First-principles data

Compound & Symmetry & System & experiment & Functional & Volume [Å³ per atom] \\
\hline
BaPbTi2O6 & I4mm, #107 & - & - & DFT-PBEsol & 12.6 \\
Na5LiS6 & Amm2, #38 & at a pressure of 1 GPa & - & DFT-PBE & 21.2 \\
pilsenite (Bi4Te3) & - & - & volume = 34.22 Å³/atom (diffraction) & SevenNet-0+D3(BJ) (machine-learned potential) & 33.9 \\
CdHgBr4 & P-4m2, #115 & - & - & PBE+D3 & 33.9 \\
HfSn2SiO8 & Cmmm, #65 & +1.5% biaxial strain parallel to (001) & - & DFT-PBE & 11.8 \\
Y6ScGaN8 & C2/m, #12 & +1% [001] uniaxial strain & - & PET-OMat-S+D3(BJ) (machine-learned potential) & 13.5 \\
CrFeNb2O8 & Imm2, #44 & - & - & PBE+U & 11.5 \\
cubic CsCdCl3 & Pm-3m & +3% biaxial strain in the (001) plane & unstrained CsCdCl3 (Pm-3m): volume = 28.12 Å³/atom (diffraction) & DFT-PBEsol & 29.5 \\
CuAu-I ordered InGaAs2 & P-4m2 & - & - & DFT (LDA) & 24.7 \\
Hg5S2Se3 & I-4m2, #119 & - & - & DFT-PBE & 29.2 \\
GaAlN2 & Cm, #8 & -1% biaxial strain parallel to (100) & - & PET-OMat-S (machine-learned potential) & 11.0 \\
WZ GaAs & - & at a pressure of 2 GPa & GaAs (F-43m) at ambient pressure: volume = 22.59 Å³/atom (diffraction) & DFT-PBEsol & 22.1 \\
ZrAl2Sn & Pmm2 & +2% uniaxial strain along [100] & - & DFT-PBEsol & 19.9 \\
TiSi & Cmmm, #65 & -4.5% biaxial strain parallel to (001) & - & DFT-PBE & 13.8 \\
AlB2N3 & R-3c, #167 & - & - & vdW-DF2 & 11.2 \\
Hf2GeTiO8 & P-4m2, #115 & - & - & DFT-PBE & 10.8 \\
Al6N5As & P3m1 & - & - & DFT-PBEsol & 12.3 \\
GePbCSn & P3m1, #156 & - & - & MACE-MPA-0 (machine-learned potential) & 23.3 \\
Au7Cu & C2/m & +2% biaxial strain in the (100) plane & - & MACE-MPA-0 (machine-learned potential) & 17.7 \\
LaGa6 & P4/nbm, #125 & - & - & DFT-PBEsol & 19.5 \\
AgCu2In & F-43m & at 6 GPa & - & MS2 & 14.5 \\
BiSbTe3 & R3m & - & - & PBE+D3(BJ) & 32.5 \\
RuAl2Co & Fm-3m, #225 & - & - & DFT-PBE & 12.6 \\
Hf2Nb & P-3m1, #164 & - & - & MACE-MPA-0 (machine-learned potential) & 21.1 \\